Simulation summary

formula; symmetry; functional; calculated bandgap [eV]; experiment
orthorhombic MnFeO(BO3); Pnma; r2SCAN+U; 0.77; -
monoclinic Cu2SiS3; Cc; hybrid DFT (HSE06); 2.48; band gap = 2.56 eV (powder)